Computed values

Calculations on ordered PbS0.5Se0.5 (R-3m) (+4.5% biaxial strain in the (0001) plane, other dimensions held) with HSE06 yield a calculated energy band gap of 0.78 eV. Experiment gives unstrained PbS0.5Se0.5 (alloy, Fm-3m) a band gap of 0.33 eV (300 K). Calculations on Ti2SrBaO6 (Fm-3m) with PBE+U yield a calculated energy band gap of 2.12 eV. In experiments on Ba0.5Sr0.5TiO3 (alloy, Pm-3m), the optical gap is 3.05 eV (film, spin-coated at 5500 rpm on Si(100), annealed 850 C, reflectance Tauc plot). With r2SCAN, we obtain for ordered MnSe0.5Te0.5 (P-6m2) a calculated energy band gap of 0.64 eV. Experimentally, MnSe0.5Te0.5 (alloy, P63mc) has a band gap of 2.7 eV (film, UV-visible optical transmission). With GLLB-SC, we obtain for Ge3N4 (P31c) (+1% biaxial strain in the (0001) plane, other dimensions held) a calculated energy band gap of 3.72 eV.